DFT results

compound, symmetry, theory, result, lab value
chalcopyrite BeSiAs₂, -, r²SCANh, theoretical E_g (direct) 1.77 eV; mass per unit volume 4.12 g cm⁻³; energy above the lowest-energy combination of other phases -123 meV atom⁻¹, -
orthorhombic Zn₅Te₄S, "Imm2, No. 44", HSE06, theoretical E_g (direct) 2.00 eV, -
delafossite CuAlO2, R-3m, r²SCANh, theoretical E_g (direct) 3.67 eV; mass per unit volume 5.17 g cm⁻³; energy above the lowest-energy combination of other phases -33 meV atom⁻¹, "density 5.104 g/cm³ (rhombohedral, X-ray)"
LaLu2Si6N11, P4bm, r2SCAN, theoretical E_g (direct) 3.54 eV, -
rhombohedral CaGa₂Si₂As₂, "R3̄m, No. 166", HSE06, theoretical E_g (direct) 1.13 eV, -
rhombohedral thallium indium sulfide (TlInS₂), "R3̄m, No. 166", HSE06, theoretical E_g (direct) 1.87 eV, "TlInS2 (monoclinic layered, C2/c): smallest direct gap 2.28 eV (300 K, optical measurements)"
monoclinic Be₂B₂O₅, "P2₁, No. 4", HSE06, theoretical E_g (direct) 10.41 eV, -
orthorhombic GeSO₄, "Pnma, No. 62", HSE06, theoretical E_g (direct) 6.11 eV; theoretical SOC-corrected band gap 6.03 eV, -